DFT results

LiVO3 (space group Cm) by LDA+U -> calculated band gap 2.76 eV [observed: LiVO3 (C2/c): band gap = 3.1 eV (powder, 295 K, diffuse reflectance)]
Mg5ZnTe2SSe3 (space group P1) by OFR2 -> formation energy -1.11 eV/atom
BaSrB2S5 (space group P1) by rSCAN -> calculated band gap 2.90 eV
La6Al2O (space group Fm-3m), +1.5% uniaxial strain along [110] by DFT (r2SCAN) -> density of states within about 0.2 eV of the Fermi level 0.912 states/eV per atom, energy relative to the unstrained cell 1.256 meV/atom, uniaxial stress, positive in tension 0.928 GPa
ZrIrCu (space group Cmcm), pressurized to 15 GPa by hybrid DFT (HSE06) (remark: without LO-TO splitting) -> highest zone-center phonon 267 cm-1
GaAl3N4 (space group R3m), biaxially strained by -2% in the (0001) plane by DFT (r2SCAN) -> strain normal to the (0001) plane 0.747 %
Ga3Al3N2As4 (space group P3m1) by DFT (r2SCAN) -> volume 18.8 Å³/atom
SnPbSi2O8 (space group Cmm2) by SCAN (remark: doubtful: it includes the strain energy of another functional's geometry) -> formation energy -2.05 eV/atom